DFT results

MgZnO2 (space group I-42d), (001) biaxial strain, ε_∥ = +0.75% by DD-RSH-CAM => calculated maximum bandgap in the neighbourhood of the Fermi energy 5.309 eV, calculated HOMO-LUMO gap 5.309 eV [experiment: Mg0.5Zn0.5O (alloy): band gap = 4.5 eV (film, metastable solid solution)]
SrRuSi3 (space group I4mm) by r2SCAN => formation energy -0.5 eV/atom
B11 TiAu, molybdenum dopant on a titanium site, 1/16 substitution by PBEsol => substitution energy E_sub 1.3 eV
YB6 (space group Pm-3m), (110) surface, 8.6 Å slab by PBEsol => surface energy σ 2.9 J/m²
CsLiPbSe2, (001) film, about 10 Å thick (on the ordered crystal's own axes) by mTASK => E_vac − E_CBM 0.7 eV
MgCoZn12 (space group C2/m), (110) surface, 11.7 Å slab by HISS (remark: doubtful: it includes the strain energy of another functional's geometry) => surface energy σ 1.2 J/m²
VCoSi (space group R-3m), (11-20) surface, 7.5 Å film by PBEsol (remark: doubtful) => work function φ 4.6 eV
Sb2SSe2 (space group R-3m) by r2SCAN+D4 => calculated band-gap energy 0.2 eV [experiment: Sb2SSe2 (alloy, Pnma): band gap = 1.25 eV (nanostructure, optical absorption)]
PbRuO3 (space group P21/m) by HSE12 (remark: doubtful) => conduction-band effective mass 1.45 m₀
Zr3Co8Ni (space group Cm), neutral cobalt vacancy (site 3 of 4), 36-atom host supercell by PBEsol (remark: doubtful: it relaxed to a cell whose proportions differ from the given one's by over 8%) => density of states N(E) averaged over approximately E_F ± 0.4 eV 1.353 states/eV per atom, near-E_F spin polarization -37.59 %, total spin magnetic moment of the cell 16.45 μ_B, max. atomic spin moment m_s 1.105 μ_B
Mo3Cr4 (space group I4/mmm), (110) surface, 10.5 Å slab by HISS => density of states N(E) averaged over approximately E_F ± 0.2 eV 0.524 states/eV per atom
AlGe9Si2 (space group P1), middle pair by mBEEF (remark: doubtful: it includes the strain energy of another functional's geometry) => pair interaction energy (negative = attractive) 0.099 eV
HfZrTi2Si8 (space group Pmm2), neutral zirconium-on-hafnium antisite defect, supercell size: 48 atoms, reference: pure elements by PET-OMat-S (machine-learned potential) => energy of formation -0.3 eV
Co2WSi3 (space group P-4m2), neutral Co-on-Si antisite (site 2 of 3), 24-atom cell by HSE06 (remark: doubtful: the moment doesn't fit the electron count, so bands are partly filled on this k-mesh) => calculated HOMO-LUMO gap 0.000 eV, total spin magnetic moment of the cell 2.75 μ_B, max. atomic spin moment m_s 2.328 μ_B
Ra4Mg4SbP3H4 (space group P3m1) by r2SCAN => mixing energy relative to RaMgPH and RaMgSbH in the P3m1 structure 7.850 meV per atom
PbGe3STe2Se (space group Cm) by HSE06 (remark: doubtful: it includes the strain energy of another functional's geometry) => mixing energy relative to PbGe3SSe3 and PbGe3STe3 in the Cm structure 4.728 meV per atom